First-principles data

- Au3YP2 (space group Cm): r²SCAN+rVV10 atomic volume 21 Å³ per atom
- W3Ru3Cd (space group Cm): r2SCAN atomic volume 16 Å³ per atom
- MgS (space group P42/mmc): r2SCAN atomic volume 23 Å³ per atom; vs expt.: MgS (Fm-3m): volume 17.61 Å³/atom (diffraction)
- InCuSiSe4 (space group I-4): r2SCAN atomic volume 25 Å³ per atom
- Rh2Mn2MgP4 (space group P21/c): r²SCAN+rVV10 atomic volume 14 Å³ per atom
- HgLu2SiO6 (space group P-1): r²SCAN+rVV10 atomic volume 13 Å³ per atom
- SnMnZn2O6 (space group R3): r²SCAN+U+rVV10 atomic volume 10 Å³ per atom
- SnSi3 (space group P-3): r2SCAN atomic volume 24 Å³ per atom
- Ru2NaCs3O8 (space group P-3m1): r2SCAN atomic volume 20 Å³ per atom
- VAs2O6 (space group P-31m): r²SCAN+U atomic volume 10 Å³ per atom
- Ge2Bi5 (space group Imma): r²SCAN+rVV10 atomic volume 33 Å³ per atom
- ScNiCaO4 (space group Pc): r²SCAN+U atomic volume 11 Å³ per atom